{"formula": "β-lead dioxide", "case": "(100) facet, 12.5 Å film", "xc": "MS2", "calculated band gap [eV]": 0.29, "experimental value": "bulk PbO2 (β, P42/mnm): optical gap = 1.7 eV"}
{"formula": "Hg3ZnTe4", "sg": "R3m", "xc": "HISS", "calculated band gap [eV]": 0.56}
{"formula": "RuNi4Ga5", "sg": "P4/mmm", "case": "(110) surface, 4.2 Å film", "xc": "r2SCAN-L", "calculated band gap [eV]": 0.00}
{"formula": "niobium ditelluride", "sg": "P-6m2", "case": "freestanding sheet, 1 layer", "xc": "HSEsol", "calculated band gap [eV]": 0.00, "experimental value": "bulk NbTe2 (C2/m): band gap = 0 eV (a metal, no gap)"}
{"formula": "TiSnPtS6", "sg": "Cm", "case": "freestanding sheet, 2 layers", "xc": "DFT-HSE06", "calculated band gap [eV]": 1.75}
{"formula": "Ga2AlB2As5", "sg": "Cm", "xc": "HISS", "calculated band gap [eV]": 1.38}
{"formula": "Mg3Pd", "sg": "P63/mmc", "case": "(11-20) facet, 4.6 Å film", "xc": "DFT-HSE06", "calculated band gap [eV]": 0.00}
{"formula": "Nb3VO10", "sg": "P1", "xc": "LC-ωPBE", "calculated band gap [eV]": 8.57}
{"formula": "Tl2PdClBr3", "sg": "Amm2", "xc": "HISS", "calculated band gap [eV]": 2.52}
{"formula": "HfNb2Mo8", "sg": "C2/m", "xc": "HSEsol", "calculated band gap [eV]": 0.00}
{"formula": "Pd2Au2Cu", "sg": "C2/m", "case": "(110) surface, 7.1 Å film", "xc": "DFT-HSE06", "calculated band gap [eV]": 0.00}
{"formula": "PtRh3Al4", "sg": "Im-3m", "xc": "DFT-HSE06", "calculated band gap [eV]": 0.00}
{"formula": "ordered Sn0.5Ge0.5Sb2Te4", "sg": "Pm", "case": "freestanding sheet, 1 layer", "xc": "PBEsol+D3", "calculated band gap [eV]": 0.17}
{"formula": "SnPtS3Se", "sg": "Cm", "case": "freestanding sheet, 2 layers", "xc": "HISS+SOC", "calculated band gap [eV]": 2.40}
{"formula": "CuGe2P3", "sg": "Cc", "xc": "DFT-HSE06", "calculated band gap [eV]": 0.65, "experimental value": "CuGe2P3 (phase not stated): band gap = 0.9 eV (298 K)"}
{"formula": "RhPt3", "sg": "R-3m", "case": "(11-20) facet, 4.1 Å film", "xc": "DFT-HSE06", "calculated band gap [eV]": 0.00}